According to HSE06+SOC, hole transport in Ba2V2O7 (barium pyrovanadate) (C2/m, No. 12) has a highest power factor over relaxation time (300 K) of 9.5 ×10¹⁰ W/(m K² s), a highest power factor over relaxation time (600 K) of 14 ×10¹⁰ W/(m K² s) and a highest power factor over relaxation time (900 K) of 15 ×10¹⁰ W/(m K² s).
According to r²SCAN, AlSnSbO6 (P-31c, No. 163) has a strongest infrared line of 545 cm-1, a strongest infrared line's intensity of 3019 km/mol, a total infrared intensity of 7083 km/mol and a highest polar longitudinal frequency of 785 cm-1.
According to r²SCAN, lanthanum bismuth oxide (LaBiO3) (Pnma, No. 62) (at a temperature of 600 K) has a frequency below which heat is carried (50%) of 50 cm-1 and a frequency below which heat is carried (90%) of 219 cm-1.
At the r2SCAN and r2SCAN+rVV10 level, SnS (Cmcm) (remark: has imaginary modes) shows an electronic permittivity of 7.40, a refractive index of 2.72, a birefringence of 0.947, a reflectance below the gap of 0.214, an electronic polarisability of 9.75 Å³ per formula unit and a highest polar longitudinal frequency of 314 cm-1. In experiments on SnS (Pnma), the electronic permittivity is 19 (single crystal, along b, 300 K, oscillator fit to polarised far-infrared reflectivity). In experiments on SnS (orthorhombic), the refractive index is 3.6 (single crystal, infrared, extrapolated to zero wavelength, excluding lattice and free-carrier parts, infrared reflection).